First-principles data

According to r²SCAN+rVV10, orthorhombic K₂SiO₃ [Cmcm, #63] (remark: without LO-TO splitting) has a highest phonon wavenumber at q = 0 (without LO–TO splitting) of 1028 1/cm. At the r²SCAN+rVV10 level, WMoO6 [Pc] (remark: without LO-TO splitting) shows a highest phonon wavenumber at q = 0 (without LO–TO splitting) of 1045 1/cm. At the DFT-r2SCAN level, tetragonal BeNa₂KF₅ [I4/mcm, #140] (remark: without LO-TO splitting) shows a highest phonon wavenumber at q = 0 (without LO–TO splitting) of 859 1/cm. At the r²SCAN+rVV10 level, monoclinic InPb₂LiS₄ [C2/m, #12] (remark: without LO-TO splitting) shows a highest phonon wavenumber at q = 0 (without LO–TO splitting) of 270 1/cm. According to r²SCAN+rVV10, trigonal ScLiSe₂ [P3m1, #156] (remark: without LO-TO splitting) has a highest phonon wavenumber at q = 0 (without LO–TO splitting) of 391 1/cm. At the DFT-r2SCAN level, rhombohedral MgLiH₃ [R3c, #161] (remark: without LO-TO splitting) shows a highest phonon wavenumber at q = 0 (without LO–TO splitting) of 1433 1/cm. At the DFT-HSE06 level, Rb2GeF6 [P-3m1] (remark: without LO-TO splitting) shows a highest phonon wavenumber at q = 0 (without LO–TO splitting) of 605 1/cm. At the r²SCAN+rVV10 level, rhombohedral Mg₂CuSbS₄ [R3m, #160] (remark: without LO-TO splitting) shows a highest phonon wavenumber at q = 0 (without LO–TO splitting) of 357 1/cm. According to DFT-PBEsol, triclinic TlGe₂SbSe₆ [P1, #1] (remark: without LO-TO splitting) has a highest phonon wavenumber at q = 0 (without LO–TO splitting) of 287 1/cm. According to DFT-r2SCAN, tetragonal TlLiO₂ [I4₁/amd, #141] (remark: without LO-TO splitting) has a highest phonon wavenumber at q = 0 (without LO–TO splitting) of 454 1/cm. According to r²SCAN+rVV10, Sr(SCN)2 [C2/m] (remark: without LO-TO splitting) has a highest phonon wavenumber at q = 0 (without LO–TO splitting) of 2106 1/cm. At the DFT-HSE06 level, trirutile-type Ta₂MgO₆ (remark: without LO-TO splitting) shows a highest phonon wavenumber at q = 0 (without LO–TO splitting) of 903 1/cm. At the DFT-r2SCAN level, trigonal V₂ZrO₆Cl₂ [P3̄m1, #164] (remark: without LO-TO splitting) shows a highest phonon wavenumber at q = 0 (without LO–TO splitting) of 1009 1/cm. At the DFT-HSE06 level, triclinic Li₄TeO₅ [P1̄, #2] (remark: without LO-TO splitting) shows a highest phonon wavenumber at q = 0 (without LO–TO splitting) of 765 1/cm. According to DFT-r2SCAN, triclinic ReVO₆ [P1, #1] (remark: without LO-TO splitting) has a highest phonon wavenumber at q = 0 (without LO–TO splitting) of 1012 1/cm. According to r²SCAN+D4, cinnabar-type HgSe (remark: without LO-TO splitting) has a highest phonon wavenumber at q = 0 (without LO–TO splitting) of 224 1/cm. Measurements on HgSe (F-43m) find a highest zone-centre phonon of 133 cm⁻¹ (90 K, Raman scattering). According to DFT-r2SCAN, monoclinic LiNaTeO₄ [P2/m, #10] (remark: without LO-TO splitting) has a highest phonon wavenumber at q = 0 (without LO–TO splitting) of 750 1/cm. At the r²SCAN+rVV10 level, tetragonal TaRhO₄ [P4̄2₁m, #113] (remark: without LO-TO splitting) shows a highest phonon wavenumber at q = 0 (without LO–TO splitting) of 851 1/cm. According to DFT-r2SCAN, tetragonal Nb₃Ba₂RbO₁₀ [P4/mmm, #123] (remark: without LO-TO splitting) has a highest phonon wavenumber at q = 0 (without LO–TO splitting) of 952 1/cm. At the DFT-r2SCAN level, monoclinic ZrLi₂Cs₂Te₄ [C2/m, #12] (remark: without LO-TO splitting) shows a highest phonon wavenumber at q = 0 (without LO–TO splitting) of 354 1/cm. At the DFT-r2SCAN level, half-Heusler TiIrSb [F-43m] (remark: without LO-TO splitting) shows a highest phonon wavenumber at q = 0 (without LO–TO splitting) of 229 1/cm. According to DFT-r2SCAN, tetragonal TlNaS₂ [I4/mcm, #140] (remark: without LO-TO splitting) has a highest phonon wavenumber at q = 0 (without LO–TO splitting) of 316 1/cm. According to DFT-HSE06, Pb3Ta4O13 [R3m] (remark: without LO-TO splitting) has a highest phonon wavenumber at q = 0 (without LO–TO splitting) of 898 1/cm. According to DFT-r2SCAN, Li2TiWO6 [R3] (remark: without LO-TO splitting) has a highest phonon wavenumber at q = 0 (without LO–TO splitting) of 921 1/cm. At the r²SCAN+rVV10 level, orthorhombic ThBaO₃ [Imma, #74] (remark: without LO-TO splitting) shows a highest phonon wavenumber at q = 0 (without LO–TO splitting) of 699 1/cm. According to DFT-r2SCAN, tetragonal BaLi₂SiS₄ [I4̄2m, #121] (remark: without LO-TO splitting) has a highest phonon wavenumber at q = 0 (without LO–TO splitting) of 510 1/cm. At the DFT-r2SCAN level, triclinic Na₂CaC₂O₆ [P1, #1] (remark: without LO-TO splitting) shows a highest phonon wavenumber at q = 0 (without LO–TO splitting) of 1479 1/cm. According to r²SCAN+rVV10, trigonal LaBaLiCl₆ [P3, #143] (remark: without LO-TO splitting) has a highest phonon wavenumber at q = 0 (without LO–TO splitting) of 240 1/cm. According to r²SCAN+rVV10, monoclinic Ta₂O₁₁C₄ [C2/m, #12] (remark: without LO-TO splitting) has a highest phonon wavenumber at q = 0 (without LO–TO splitting) of 1737 1/cm. At the r²SCAN+rVV10 level, CsGeIBr2 [Amm2] (remark: without LO-TO splitting) shows a highest phonon wavenumber at q = 0 (without LO–TO splitting) of 171 1/cm. According to DFT-r2SCAN, cubic ScKCs₂F₆ [Fm3̄m, #225] (remark: without LO-TO splitting) has a highest phonon wavenumber at q = 0 (without LO–TO splitting) of 506 1/cm. At the r²SCAN+rVV10 level, triclinic AlCdCl₄ [P1̄, #2] (remark: without LO-TO splitting) shows a highest phonon wavenumber at q = 0 (without LO–TO splitting) of 533 1/cm.